1. CdHg2ZnS4 (I-42m), point defect Ga_{Zn}, 1 in 4: HSE theoretical maximum gap around the Fermi energy 1.219 eV, theoretical energy separation between the highest filled and lowest empty states 0.000 eV
2. NbS2F2 (P-1): PBEsol0 theoretical maximum gap around the Fermi energy 3.358 eV, theoretical energy separation between the highest filled and lowest empty states 3.358 eV
3. Ag2ZnI4 (Pmn21): evGW0@PBEsol theoretical maximum gap around the Fermi energy 3.503 eV, theoretical energy separation between the highest filled and lowest empty states 3.503 eV
4. ZrSHCl (R3m): HSE06+D3(BJ) theoretical maximum gap around the Fermi energy 3.013 eV, theoretical energy separation between the highest filled and lowest empty states 3.013 eV
5. BaHfV2O8 (P-3m1), point defect Nb_{V}, 1 in 6: HISS theoretical maximum gap around the Fermi energy 5.525 eV, theoretical energy separation between the highest filled and lowest empty states 5.525 eV
6. SrRhO6At (P312), neutral Sr interstitial, 27-atom cell: BEEF-vdW theoretical maximum gap around the Fermi energy 1.120 eV, theoretical energy separation between the highest filled and lowest empty states 0.000 eV
7. V2Se3, neutral Se vacancy (site 3 of 3) in a sheet, 30-atom cell: HSE theoretical maximum gap around the Fermi energy 0.243 eV, theoretical energy separation between the highest filled and lowest empty states 0.243 eV
8. Ni2GeO4 (I41/amd): SCAN+rVV10 theoretical maximum gap around the Fermi energy 2.022 eV, theoretical energy separation between the highest filled and lowest empty states 2.022 eV
9. HgZn4S5 (I-4), neutral point defect Zn_{i}, 40-atom cell: GW (G₀W₀@HSE06) (remark: doubtful) theoretical maximum gap around the Fermi energy 1.825 eV
10. GaSe, free-standing 2D crystal: PBE0@PBE theoretical maximum gap around the Fermi energy 3.506 eV, theoretical energy separation between the highest filled and lowest empty states 3.506 eV
11. Pb2Bi2Se5 (P-3m1): HSE theoretical maximum gap around the Fermi energy 0.950 eV, theoretical energy separation between the highest filled and lowest empty states 0.950 eV
12. hexagonal perovskite Ba5Nb4O15, niobium-site vanadium (6-fold site), 1 in 4: revM11 theoretical maximum gap around the Fermi energy 8.852 eV, theoretical energy separation between the highest filled and lowest empty states 8.852 eV [experiment: undoped Ba5Nb4O15 (P-3m1): band gap = 3.59 eV (powder, UV-vis diffuse reflectance)]
13. Mo4S7Te (P3m1), neutral point defect Vac_{S} (site 1 of 7), 36-atom cell: HSE06+D3(BJ) theoretical maximum gap around the Fermi energy 0.329 eV, theoretical energy separation between the highest filled and lowest empty states 0.329 eV
14. Cu2MnZrS4 (Fmm2): HISS theoretical maximum gap around the Fermi energy 2.759 eV, theoretical energy separation between the highest filled and lowest empty states 2.759 eV, largest local magnetic moment (spin contribution) 4.357 Bohr magnetons
15. GaAl4NAs4 (Cm), neutral N vacancy, 50-atom cell: MS-B86bl theoretical maximum gap around the Fermi energy 0.312 eV, theoretical energy separation between the highest filled and lowest empty states 0.189 eV
16. Cd4AsSe2I (I-42m): PBEsol+D3(BJ) theoretical maximum gap around the Fermi energy 0.303 eV, theoretical energy separation between the highest filled and lowest empty states 0.303 eV